Simulation summary

Pd8InAl2 (space group C2/m) by HSE12 -> calculated electronic band gap 0.00 eV
Zr$_{3}$FeN (space group Cmcm, No. 63) by DFT-LDA -> calculated electronic band gap 0.00 eV
V$_{5}$MoMn$_{4}$ (space group P4/mmm, No. 123) by r2SCAN+rVV10 -> calculated electronic band gap 0.00 eV
uranium tetraaluminide (UAl$_{4}$) (space group Imma, No. 74) by DFT (PBEsol) (remark: not the ground state) -> calculated electronic band gap 0.00 eV
Cu$_{3}$Se$_{2}$Cl$_{2}$ (space group I2$_{1}$3, No. 199) by v2-sregTM -> calculated electronic band gap 0.00 eV
(10-10)-oriented 3R-copper(I) gallium oxide surface, thickness t = 6.9 Å by HSE06 hybrid DFT -> calculated electronic band gap 0.00 eV; vs observed: bulk CuGaO2 (R-3m): band gap 2.55 eV (powder, optical absorption)
Ti$_{3}$PdAl$_{2}$ (space group Cmmm, No. 65) by HSE06 hybrid DFT -> calculated electronic band gap 0.00 eV
MgCd2ZnSe4 (space group P3m1), (11-20) surface, 4.2 Å film by HISS -> calculated electronic band gap 3.71 eV
Ti$_{2}$CoNi$_{3}$Al$_{10}$ (space group Amm2, No. 38) by DFT-LDA -> calculated electronic band gap 0.00 eV
V$_{2}$Co$_{2}$SiGe (space group P-4m2, No. 115) by GW (G₀W₀@PBE) -> calculated electronic band gap 0.86 eV
(11-20)-oriented SrGeTeO$_{6}$ surface (space group P312, No. 149), thickness t = 7.6 Å by DFT-LDA -> calculated electronic band gap 1.68 eV
Rh$_{6}$Al$_{2}$B (space group Fm-3m, No. 225) by r2SCAN meta-GGA -> calculated electronic band gap 0.00 eV
(11-20)-oriented Ti$_{2}$SnN surface (space group R3m, No. 160), thickness t = 7.7 Å by HSE06 hybrid DFT -> calculated electronic band gap 0.00 eV
(001)-oriented KHSe$_{3}$ surface (space group P-1, No. 2), thickness t = 12.6 Å by HSEsol -> calculated electronic band gap 1.78 eV
(10-10)-oriented Ti$_{5}$Ta surface (space group P-62m, No. 189), thickness t = 8.7 Å by HSE06 hybrid DFT -> calculated electronic band gap 0.00 eV
Ba$_{3}$Sr$_{3}$SnPb$_{2}$Ge$_{3}$ (space group C2, No. 5) by AM05 -> calculated electronic band gap 0.00 eV
(10-10)-oriented Tl$_{2}$ZrF$_{6}$ surface (space group P-3m1, No. 164), thickness t = 10.5 Å by AM05 -> calculated electronic band gap 5.33 eV
MgMoF6 (space group C2/m) by HSE03 -> calculated electronic band gap 1.93 eV
(110)-oriented CuZnBi surface (space group F-43m, No. 216), thickness t = 6.6 Å by HISS -> calculated electronic band gap 0.00 eV
(101)-oriented Sc$_{3}$Cu$_{2}$ surface (space group P4/mmm, No. 123), thickness t = 12.6 Å by r2SCAN+D3(BJ)-ATM -> calculated electronic band gap 0.00 eV
Ni5SnSe2 (space group Fmmm) by PBEsol+DMFT -> calculated electronic band gap 0.00 eV
Sc3Rh2, (0001) film, about 11 Å thick, with Hf for the outermost Sc by MS1 -> calculated electronic band gap 0.00 eV
RuRh$_{2}$ (space group I4/mmm, No. 139) by HISS -> calculated electronic band gap 0.00 eV
(100)-oriented MnFe$_{2}$Pt surface (space group I4/mmm, No. 139), thickness t = 3.6 Å by PBEsol+SOC (remark: not the ground state) -> calculated electronic band gap 0.00 eV